BaSF6 [C2]; HSE12s; calculated smallest direct gap 6.416 eV; median energy of the optical transitions 12.97 eV
rhombohedral ordered Ga0.2In0.6Al0.2N [R3m]; DFT-HSE06; calculated smallest direct gap 1.169 eV; hole mass (harmonic mean over directions) 0.370 m_e
rhombohedral lithium calcium magnesium chloride (Li2CaMgCl6) [R3]; DD-RSH-CAM; calculated smallest direct gap 8.855 eV
Sr2CuO2I [R-3m], -0.8% biaxial strain in the (0001) plane; evGW0@r2SCAN; calculated smallest direct gap 4.120 eV
orthorhombic SrAg2GeS4 [Pmn2_1]; SCAN; calculated smallest direct gap 1.929 eV
monoclinic Au2HgSiS3Se [Cm], using the Ag2HgSiS3Se cell parameters; BEEF-vdW; calculated smallest direct gap 0.397 eV
triclinic cadmium gold fluoride (CdAuF5) [P-1], biaxial ε∥ = -2.25%, (001) plane; GW (G₀W₀@HSE06); calculated smallest direct gap 7.132 eV
K2Ti4O9 [C2/m], -1.2% uniaxial strain along [010]; DD-RSH-CAM; calculated smallest direct gap 6.745 eV; vs expt.: unstrained K2Ti4O9 (C2/m): band gap 3.54 eV (optical absorption edge)
tetragonal LaInOSe2 [P4/nmm]; DFT-HSE06; calculated smallest direct gap 1.837 eV
C18H8N4O2 [P21/c], at 2 GPa; r2SCAN+D3(BJ); calculated smallest direct gap 1.396 eV
monoclinic Ga4P3F3 [Cm]; WC; calculated smallest direct gap 1.878 eV
gamma-TeO2 [P212121], +2% uniaxial strain along [001]; DFT-PBEsol; calculated smallest direct gap 2.984 eV; vs expt.: unstrained TeO2 (alpha-TeO2 (paratellurite), P41212): smallest direct gap 3.79 eV (powder, diffuse reflectance spectroscopy)
cubic cesium vanadium telluride (Cs3VTe4) [I-43m]; DFT-HSE06; calculated smallest direct gap 1.722 eV; elastic constant C11 23.37 GPa; elastic constant C12 2.93 GPa; elastic constant C44 -3.38 GPa
tetragonal Ca2SbH [P4/nmm]; PBE0; calculated smallest direct gap 2.507 eV
NaLi3Au4Br8 [R-3m], +2.4% biaxial strain in the (0001) plane, other dimensions held; DFT-HSE06; calculated smallest direct gap 4.045 eV; energy relative to the unstrained cell 2.091 meV/atom; mean in-plane stress, positive in tension 0.508 GPa
cubic trihafnium tetranitride [I-43d], biaxial ε∥ = -1.5%, (110) plane; rMS-RPBEl; calculated smallest direct gap 1.076 eV; vs expt.: unstrained Hf3N4 (I-43d): band gap 1.8 eV (at an unstated temperature, by x-ray absorption and emission)
tetragonal CuAgAs2N4 [I-4], using the CuAgP2N4 cell parameters; SOGGA; calculated smallest direct gap 0.736 eV
cubic barium scandium bismuth oxide (Ba2ScBiO6) [Fm-3m]; DD-r2SCANH; calculated smallest direct gap 4.288 eV
triclinic C14H4Se12 [P-1]; DFT-r2SCAN; calculated smallest direct gap 1.117 eV
InGa4PSb4 [I-4], on the lattice of InAl4PSb4; GW (G₀W₀@HSE06); calculated smallest direct gap 1.046 eV
La3NbO7 [Pnma], +2.4% biaxial strain in the (100) plane; DFT-HSE06; calculated smallest direct gap 4.535 eV; hole mass (harmonic mean over directions) 2.668 m_e
monoclinic ordered Al0.25Ga0.75Te0.75Se0.25 [Cm], biaxial ε∥ = +0.5%, (001) plane; SOGGA11; calculated smallest direct gap 1.128 eV
orthorhombic Pb6S2SeTe3 [Pmmm], biaxial ε∥ = +0.75%, (001) plane; DFT-HSE06; calculated smallest direct gap 0.439 eV; energy relative to the unstrained cell 0.993 meV/atom; mean in-plane stress, positive in tension 0.670 GPa
rhombohedral ordered Hg0.6Zn0.4S [R3m]; DFT-HSE06; calculated smallest direct gap 0.963 eV
alpha-trizinc diphosphide; r2SCAN+rVV10; calculated smallest direct gap 0.687 eV; vs expt.: band gap 1.5 eV (300 K, direct)
monoclinic C5H8S3 [C2/c]; HLE17; calculated smallest direct gap 2.672 eV
Cu2In2Te3S [C2]; PBEsol+D3(BJ) (remark: doubtful: the gap is so narrow that the bands may be crossed or inverted); calculated smallest direct gap 0.078 eV
tetragonal VPO5 (vanadium oxyphosphate) [P4_2/mbc], -1% axial strain in the [001] direction; DFT-HSE06; calculated smallest direct gap 3.427 eV; hole mass (harmonic mean over directions) 4.041 m_e
scheelite calcium tungsten oxide, +4.5% [110]/[001] shear strain; SCAN; calculated smallest direct gap 4.533 eV
tetragonal potassium magnesium fluoride (K3Mg2F7) [I4/mmm], biaxial ε∥ = -1%, (001) plane; DFT (LDA); calculated smallest direct gap 6.845 eV
monoclinic In2Al2BP5 [Cm], biaxial ε∥ = +2.4%, (010) plane; evGW0@r2SCAN; calculated smallest direct gap 1.639 eV
BAl2N2As [P3m1]; DFT-HSE06; calculated smallest direct gap 1.387 eV; median energy of the optical transitions 7.737 eV